Formula  Space group  System  Theory  Remark  Result  lab value
Pb7Se2Te5  P-1, #2  neutral vacant tellurium site (site 1 of 3), 28-site supercell  PBEsol0  doubtful  calculated widest gap near the Fermi level 0.843 eV; calculated gap between filled and empty levels 0.843 eV  -
Rb2LaBiSe4  P2/m  -  GGA-PBEsol  -  calculated widest gap near the Fermi level 1.761 eV; calculated gap between filled and empty levels 1.761 eV  -
Mg2CdS2Se  Cmc21  Sb substituting for Mg, 1 in 12  TASK  -  calculated widest gap near the Fermi level 1.123 eV; calculated gap between filled and empty levels 1.123 eV  -
wurtzite-stannite Li2CdGeS4  -  neutral vacant cadmium site, 32-site supercell  HSE  -  calculated widest gap near the Fermi level 1.925 eV; calculated gap between filled and empty levels 1.182 eV; net spin moment of the cell 2 μB; largest spin moment on one atom 0.509 μB  undoped Li2CdGeS4 (Pmn21): optical gap = 3.1 eV (at an unstated temperature, by diffuse reflectance)
CsTe  Pbam, #55  -  revPBE0  -  calculated widest gap near the Fermi level 2.626 eV; calculated gap between filled and empty levels 2.626 eV  -
CaAlSiN3  P21, #4  neutral oxygen interstitial, 36-site supercell  GW (G0W0@r²SCAN)  -  calculated widest gap near the Fermi level 5.588 eV; calculated gap between filled and empty levels 5.588 eV  undoped CaAlSiN3 (orthorhombic, Cmc21): band gap = 4.91 eV
In6P3As2Sb  P1  Ge substituting for As, 1 in 6  HSE  -  calculated widest gap near the Fermi level 0.488 eV; calculated gap between filled and empty levels 0.000 eV  -
Sr4BiBr5  C2/m  neutral Br vacancy (site 3 of 3), 30-atom cell  AM05  doubtful: a missing or small moment may come from starting with too little spin, or none  calculated widest gap near the Fermi level 1.103 eV; calculated gap between filled and empty levels 0.000 eV  -
In2Ga2S5Se  C2, #5  neutral vacant sulfur site (site 2 of 3), 30-site supercell  HSE  -  calculated widest gap near the Fermi level 0.633 eV; calculated gap between filled and empty levels 0.021 eV  -
InGaZnO4  R3m, #160  substitutional mercury impurity at the indium site, 1 of 4 replaced  r²SCAN+D4  -  calculated widest gap near the Fermi level 1.141 eV; calculated gap between filled and empty levels 0.000 eV  undoped InGaZnO4 (R-3m): band gap = 3.5 eV (single crystal)
NaLa2TaO6  R3, #146  -  HISS  -  calculated widest gap near the Fermi level 6.749 eV; calculated gap between filled and empty levels 6.749 eV  -
In8PAs3Sb4  Pmm2, #25  -  HSE  -  calculated widest gap near the Fermi level 0.256 eV; calculated gap between filled and empty levels 0.256 eV  -